Computed values

We ran DFT (r2SCAN) on YAuTe2 (R-3m) and found that its volume per atom is 28.8 Å^3/atom.
When Ru3NiAl6 (Amm2) is calculated with DFT-PBEsol, the volume per atom is 13.3 Å^3/atom.
We ran DFT-PBEsol on half-Heusler ErNiSb (F-43m) and found that its volume per atom is 20.4 Å^3/atom. Experiment gives ErNiSb (F-43m) a volume of 20.55 Å³/atom (diffraction).
When Bi2Ir2O7 (Fd-3m) is calculated with DFT (LDA), the volume per atom is 12.0 Å^3/atom.
When BiTe2Cl4 (P-1) is calculated with rev-vdW-DF2, the volume per atom is 32.1 Å^3/atom.
When Mg3MnO4 (Cmmm) is calculated with MACE-MPA-0 (machine-learned potential) (remark: not the ground state), the volume per atom is 10.3 Å^3/atom.
We ran DFT (r2SCAN) on Na2ScBiSe2S2 (P2/m) and found that its volume per atom is 23.5 Å^3/atom.
When PbSn2ZnS4 (P2/m) is calculated with DFT-PBEsol, the volume per atom is 22.2 Å^3/atom.
When MnN2S2 (P-3m1) is calculated with r2SCAN+rVV10, the volume per atom is 18.7 Å^3/atom.
When Ti4CoCu8Al3 (P4/mmm) (-1.6% biaxial strain in the (001) plane) is calculated with PET-OMat-S (machine-learned potential), the volume per atom is 13.5 Å^3/atom.
We ran DFT-PBEsol on RbVS2 (R-3m) and found that its volume per atom is 20.9 Å^3/atom.
We ran DFT (r2SCAN) on Ti2V2CN3 (Cmmm) and found that its volume per atom is 9.2 Å^3/atom.
When 6H-Ba4Ta2O9 (P6_3/m) (at 12 GPa) is calculated with optPBE-vdW, the volume per atom is 16.0 Å^3/atom. In experiments on Ba4Ta2O9 (P63/m) at ambient pressure, the volume is 17.83 Å³/atom (diffraction).
We ran PET-OMat-S (machine-learned potential) on Zn7HgSe7Te (P3m1) (uniaxial strain ε = +2% along [0001]) and found that its volume per atom is 25.5 Å^3/atom.
When Ti4GaC2S (P-6m2) is calculated with LDA+U, the volume per atom is 12.9 Å^3/atom.
When Ca2LaInS4 (Imma) (62% unlike-species pairs, Imma ordering) is calculated with PET-OMat-S+D3(BJ) (machine-learned potential), the volume per atom is 24.6 Å^3/atom.
When Sc2HfNiCu2Al3 (Amm2) is calculated with DFT-PBEsol, the volume per atom is 15.8 Å^3/atom.
We ran rVV10 on HfNbS4 (P-3m1) (uniaxial strain ε = +0.8% along [1-100]) and found that its volume per atom is 21.4 Å^3/atom.
We ran PET-MAD-S 1.6 (machine-learned potential) on Ti3O (R32) (at 8 GPa) and found that its volume per atom is 12.9 Å^3/atom. Measurements on Ti3O (P-31c) at ambient pressure find a volume of 13.72 Å³/atom (diffraction).
When Sr2Rh2GeSi (P4mm) is calculated with DFT-PBEsol, the volume per atom is 23.6 Å^3/atom.
When GaAl7P2As6 (Pm) is calculated with PET-OMAD-S (machine-learned potential), the volume per atom is 22.2 Å^3/atom.
We ran rev-vdW-DF2 on PdS2O5 (C2/c) ((010)-plane biaxial strain: +2.4%) and found that its volume per atom is 14.8 Å^3/atom.
When Co3Cu (P-6m2) ((0001)-plane biaxial strain: +0.8%) is calculated with PET-OMat-S (machine-learned potential), the volume per atom is 11.2 Å^3/atom.
When GePbC (P-3m1) is calculated with rev-vdW-DF2, the volume per atom is 20.8 Å^3/atom.